Calculated properties

compound; space group; system; theory; remark; formation energy from the elements [eV per atom]; observed
trigonal ordered Mo0.5W0.5N; P3m1, #156; 4/4 SL; PBEsol; -; -0.52; -
monoclinic Ga3AlN2SbP; Cm, #8; 1/1 SL; PBEsol; -; -0.19; -
orthorhombic TaVNbCN2; Amm2, #38; 1/1 SL; r2SCAN; -; -0.94; -
monoclinic PtPdTe2SeS; Pm, #6; 1/1 SL; PBEsol; doubtful: it includes the strain energy of another functional's geometry; -0.33; -
Mn2Fe2CoNi; P4mm; 1 + 1 superlattice; PET-OMat-S (machine-learned potential); -; 0.06; -
monoclinic Co4NiPtCu2; P2/m, #10; 2/2 SL; SevenNet-l3i5 (machine-learned potential); -; 0.03; -
tetragonal Ru2IrCo; I4/mmm, #139; -; LDA; doubtful: it includes the strain energy of another functional's geometry; 0.11; -
monoclinic Ga2AlInO6; Cm, #8; 1/1 SL; LAK; doubtful: it includes the strain energy of another functional's geometry; -2.40; -
orthorhombic LiSbSe2; Pmmn, #59; -; r2SCAN; -; -0.71; -
orthorhombic hafnium orthosilicate; Cmmm, #65; -; SevenNet-l3i5 (machine-learned potential); -; -2.92; HfSiO4 (I41/amd): formation enthalpy = -2050 kJ/mol (powder, 298 K, drop solution calorimetry)
cubic Ti3AlC; Pm-3m, #221; -; LDA; doubtful: it includes the strain energy of another functional's geometry; -0.65; -
monoclinic Al3P2As; Cm, #8; -; PBEsol+D3(BJ); doubtful: it includes the strain energy of another functional's geometry; -0.45; -